Calculated properties

Formula  Symmetry  System  lab value  Method  Remark  Result
GaAl2Sb2As  P3m1  -  -  PBE+D3(BJ)  without LO-TO splitting  top zone-centre optical mode 361 cm^-1
magnesium germanium nitride  R3m  under 5 GPa  -  PBEsol+D3(BJ)  -  volume 11.6 Å3/atom
ZrNbSi2O8  I-4m2  -  -  DFT (PBE)  doubtful  density of states within about 0.4 eV of the Fermi energy 0.241 states/eV per atom
CuScSrS3  Cmcm  -  -  DFT-LDA  doubtful: it includes the strain energy of another functional's geometry  formation energy per atom -1.78 eV/atom
AlB5P6  P-6m2  -  -  PBE+D3(BJ)  -  lowest q = 0 optical phonon frequency ν_opt (minus sign if imaginary) -432.9 cm^-1
alpha-Si3N4  P31c  +1% biaxial strain in the (0001) plane, other dimensions held  unstrained Si3N4 (P31c): optical gap 5.6 eV (powder, diffuse reflectance edge)  HSE06@PBE  -  computed smallest valence-to-conduction band gap at the same k-point 6.008 eV
InAgKCsCl6  P42/mmc  -  -  HSE06@PBE  -  computed smallest valence-to-conduction band gap at the same k-point 2.005 eV
Ga2AsSb  P3m1  -  -  PET-OMat-S+D3(BJ) (machine-learned potential)  -  polycrystalline shear modulus in the Voigt-Reuss-Hill approximation 31.33 GPa; VRH Young's modulus 79.28 GPa; elastic stiffness constant C11 102.1 GPa; elastic stiffness constant C12 35.64 GPa; elastic stiffness constant C13 29.36 GPa; elastic stiffness constant C33 113.4 GPa